Simulation summary

crystal; symmetry; method; result; lab value
RbNa2CuS2; I4/mmm; r2SCAN; lowest zone-centre optic mode frequency (negative when imaginary) 25.10 cm⁻¹; -
scheelite-type BaMoO4; I4_1/a; PET-OMAD-S (machine-learned potential); "single-crystal elastic constant C44 26.56 GPa; Hill-averaged Poisson ratio 0.322; longitudinal acoustic velocity (polycrystalline average) 4.290 km/s; S-wave velocity of the polycrystalline material 2.196 km/s; elastic Debye temperature θD 288.0 K"; Debye temperature 295 K (calorimetric, relaxation calorimetry at very low temperatures)
Al2B3N5; I-4m2; r2SCAN+D4; calculated minimum vertical band gap 3.884 eV; -
K2Ca2IBr5; Amm2; PBEsol; bulk modulus 19 GPa; -